Computed values

According to BEEF-vdW, ICl (P21/c) has a calculated Eg^dir of 1.85 eV.
According to B3LYP, SrMgF4 (P21) has a calculated Eg^dir of 9.18 eV.
At the PBE0 level, lawrencite (FeCl2) (R-3m) shows a calculated Eg^dir of 4.41 eV.
According to DFT-HSE06, orthorhombic LaInO3 (using the r²SCAN-relaxed structure) has a calculated Eg^dir of 4.31 eV.
At the LC-ωPBE level, La2Ti2O7 (P21) (on the r2SCAN structure) shows a calculated Eg^dir of 9.90 eV. In the lab, it shows a band gap of 3.8 eV (monoclinic perovskite).
At the DFT-HSE06 level, KAg2PS4 (I-42m) shows a calculated Eg^dir of 3.06 eV.
At the r²SCAN0 level, GdN (Fm-3m) shows a calculated Eg^dir of 1.29 eV. In the lab, GdN (Fm-3m) shows a smallest direct gap of 1.58 eV (film, 6.3 nm, 300 K, optical absorption).
At the HSE06, corrected for spin-orbit coupling level, defect chalcopyrite HgIn2Te4 (I-4) shows a calculated Eg^dir of 1.00 eV. In experiments on it, the band gap is 0.86 eV (defect chalcopyrite (uncertain), 298 K).
According to G₀W₀@r²SCAN, plus r²SCAN's shift by spin-orbit coupling, NaInTe2 (I4/mcm) (based on the r²SCAN-rVV10 crystal structure) has a calculated Eg^dir of 1.88 eV.
According to G₀W₀@HSE06, Ba2BiInSe5 (Cmc21) (on the r2SCAN+rVV10 structure) has a calculated Eg^dir of 2.53 eV.
According to r²SCAN+rVV10, SrB4O7 (Pmn21) has a calculated Eg^dir of 8.40 eV.
At the QSGW with the vertex level, monoclinic GeP (based on the r²SCAN-rVV10 crystal structure) shows a calculated Eg^dir of 1.41 eV. Measurements on it find a band gap of 0.9 eV.